Calculated properties

Al8CaEu (space group Cmmm)
functional: PET-OMat-S (machine-learned potential)
mean atomic volume: 21.2 Å³/atom

COTa2 (space group P-6m2), at p = 15 GPa
functional: DFT (PBEsol)
mean atomic volume: 10.6 Å³/atom

Ag3As4Eu4In (space group P-6m2), at p = 1 GPa
functional: MACE-MPA-0 (machine-learned potential)
mean atomic volume: 24.5 Å³/atom

S6SeZn7 (space group Imm2), biaxially strained by -0.5% in the (001) plane
functional: MACE-MPA-0 (machine-learned potential)
mean atomic volume: 20.6 Å³/atom

GeHfNb3Si3 (space group Pm), uniaxial strain ε = +1% along [010]
functional: PET-MAD-S 1.6 (machine-learned potential)
mean atomic volume: 16.0 Å³/atom

WAs2 (space group P6222)
functional: DFT (r2SCAN)
mean atomic volume: 16.2 Å³/atom

PdSSe (space group Pca2_1), biaxially strained by -1% in the (001) plane
functional: rev-vdW-DF2
mean atomic volume: 20.3 Å³/atom

O2V (space group I4_1/amd)
functional: DFT (PBE)
mean atomic volume: 11.0 Å³/atom
observed: O2V (P21/c): volume 9.79 Å³/atom (diffraction)

PtSi3Ti4 (space group Pm), uniaxial strain ε = -1.5% along [001]
functional: DFT (PBE)
mean atomic volume: 15.6 Å³/atom

fluorite CaF2
functional: DFT (PBE)
mean atomic volume: 14.1 Å³/atom
observed: volume 13.58 Å³/atom (diffraction)

AsMn2 (space group P4/nmm)
functional: DFT (PBEsol)
mean atomic volume: 13.1 Å³/atom
observed: volume 14.86 Å³/atom (diffraction)

Ga2Mg3Pt3 (space group Pmm2)
functional: DFT (PBE)
mean atomic volume: 16.4 Å³/atom

ordered Mg0.5Cd0.5Sn0.5Ge0.5O3 (space group R3)
functional: DFT (r2SCAN)
mean atomic volume: 11.0 Å³/atom

Al5Cu3Mn3Zn (space group P4mm), uniaxial strain ε = -1.6% along [100]
functional: DFT (PBEsol)
mean atomic volume: 12.7 Å³/atom

Au2In (space group Amm2), biaxially strained by -1.5% in the (001) plane
functional: DFT (PBE)
mean atomic volume: 20.1 Å³/atom

PSn2 (space group I4_1/amd), biaxially strained by +2.25% in the (001) plane
functional: DFT (PBEsol)
mean atomic volume: 23.4 Å³/atom